Calculated properties

Q: What does PBEsol give for langasite-type Ba₃Ga₃Si₂TaO₁₄?
A: The harmonic mean of the directional hole effective masses is 3.030 m_0.

Q: What does SCAN give for Ba3HfTi2O9 [Amm2] (remark: doubtful)?
A: The harmonic mean of the directional hole effective masses is 1.452 m_0.

Q: What does PBEsol give for NaLaZr2O6 [Amm2]?
A: The harmonic mean of the directional hole effective masses is 1.458 m_0.

Task: estimate the BLYP result for a freestanding sheet of BiSb₅Se₂Te₇.
Answer: harmonic mean of the directional hole effective masses 0.471 m_0

Q: What does PBE give for GaLu₃O₆ [No. 146] (remark: doubtful)?
A: The harmonic mean of the directional hole effective masses is 1.141 m_0.

Task: estimate the vdW-DF-cx result for AgCuCl₂ [No. 115] (remark: doubtful: it relaxed to a cell whose proportions differ from the given one's by over 8%).
Answer: harmonic mean of the directional hole effective masses 2.148 m_0

Q: What does PBEsol give for TiSiC₂ [No. 156] (+3% biaxial strain in the (0001) plane) (remark: doubtful)?
A: The harmonic mean of the directional hole effective masses is 1.694 m_0.

Task: estimate the LDA result for SrSnS₃ [No. 160].
Answer: harmonic mean of the directional hole effective masses 1.189 m_0

Q: What does PBE give for a freestanding sheet of BiCl₃ (-1.6% uniaxial strain in its plane, at right angles to a shortest lattice vector) (remark: doubtful)?
A: The harmonic mean of the directional hole effective masses is 8.882 m_0.

Task: estimate the rSCAN result for orthorhombic GeS [Pnma] (+3% biaxial strain in the (100) plane) (remark: doubtful).
Answer: harmonic mean of the directional hole effective masses 0.529 m_0
In experiments on unstrained GeS (orthorhombic layered, Pnma), the hole mass is 2.44 m_e (along c, 77 K, ARPES).

Q: What does LDA give for YSc₂InN₄ [No. 160] (-3.6% biaxial strain in the (0001) plane, other dimensions held)?
A: The harmonic mean of the directional hole effective masses is 0.395 m_0.

Task: estimate the vdW-DF-cx result for RbMgLaMoO₆ [No. 216] (remark: doubtful).
Answer: harmonic mean of the directional hole effective masses 1.550 m_0

Task: estimate the LDA result for ordered CdS₀.₆Se₀.₄ [No. 160] (+1% biaxial strain in the (0001) plane).
Answer: harmonic mean of the directional hole effective masses 0.176 m_0, strain energy 1.565 meV/atom and average in-plane stress (tensile positive) 0.975 GPa

Q: What does PBE+D3(BJ) give for K₅AuO₂I₂ [No. 55] (at 4 GPa) (remark: doubtful: the result may have an error that comes from the set-up or the analysis)?
A: The harmonic mean of the directional hole effective masses is 3.823 m_0.

Task: estimate the GLLB-SC result for InGaO₃ [No. 161] (-3% biaxial strain in the (0001) plane) (remark: doubtful).
Answer: harmonic mean of the directional hole effective masses 2.134 m_0

Q: What does MS2 give for ordered Sn₀.₂₅Si₀.₇₅O₂ [No. 5] (remark: doubtful)?
A: The harmonic mean of the directional hole effective masses is 4.275 m_0.